We ran DFT-r2SCAN on NbCrN (P4/nmm) (+2% uniaxial strain along [001], other dimensions held) (remark: without LO-TO splitting) and found that its ω_max(Γ) is 560 1/cm. When altaite (PbTe) (uniaxial [111] strain of +2.4%) is calculated with DFT-PBEsol (remark: without LO-TO splitting), the ω_max(Γ) is 45 1/cm. When unstrained PbTe (Fm-3m) is measured, the highest zone-centre phonon is 31.69 cm⁻¹ (300 K, zone-centre TO phonon). When Ni2CuAl3 (Cmmm) is calculated with MACE-MPA-0 (machine-learned potential) (remark: without LO-TO splitting), the ω_max(Γ) is 328 1/cm. We ran DFT-r2SCAN on InGa2AlSb4 (P3m1) (remark: without LO-TO splitting) and found that its ω_max(Γ) is 321 1/cm. We ran DFT-PBEsol on MnFePtGa (F-43m) (on the lattice of MnFeNiGa) (remark: without LO-TO splitting) and found that its ω_max(Γ) is 295 1/cm. We ran DFT-PBEsol on PbAgBi (P63mc) (remark: without LO-TO splitting) and found that its ω_max(Γ) is 112 1/cm. We ran DFT-r2SCAN on In4GaAl3P8 (I-4m2) (remark: without LO-TO splitting) and found that its ω_max(Γ) is 414 1/cm. When Ge2S3 (R-3) (uniaxial [0001] strain of -1%) is calculated with r2SCAN+rVV10 (remark: without LO-TO splitting), the ω_max(Γ) is 312 1/cm. We ran DFT-HSE06 on LuCoC2 (Amm2) (+1.5% shear, axes [001] and [010]) (remark: doubtful: the differences between the cells may be largely numerical noise or rounding; without LO-TO splitting) and found that its ω_max(Γ) is 1384 1/cm. We ran DFT-PBEsol on BaSrAl2Ga2O8 (P-3) (+0.5% (0001) biaxial strain) (remark: without LO-TO splitting) and found that its ω_max(Γ) is 894 1/cm. We ran SevenNet-0 (machine-learned potential) on Zn5S2SeTe2 (Cm) (+1% (001) biaxial strain) (remark: without LO-TO splitting) and found that its ω_max(Γ) is 253 1/cm. We ran DFT-PBEsol on CsScGeBr3Cl3 (P1) (constrained to the RbScGeBr3Cl3 lattice) (remark: without LO-TO splitting) and found that its ω_max(Γ) is 306 1/cm. We ran DFT-r2SCAN on hexagonal WSi2 (P6222) (uniaxial [1-100] strain of +1%) (remark: without LO-TO splitting) and found that its ω_max(Γ) is 423 1/cm. As measured, WSi2 (I4/mmm) has a highest zone-centre phonon of 450 cm⁻¹ (film, Raman scattering). When PbSn5S6 (C2/m) is calculated with DFT-PBEsol (remark: without LO-TO splitting), the ω_max(Γ) is 228 1/cm. When TiMoSi2C4 (P3m1) is calculated with DFT-r2SCAN (remark: without LO-TO splitting), the ω_max(Γ) is 773 1/cm. We ran PET-OMat-S (machine-learned potential) on Ir2Si (P-62m) (remark: without LO-TO splitting) and found that its ω_max(Γ) is 443 1/cm.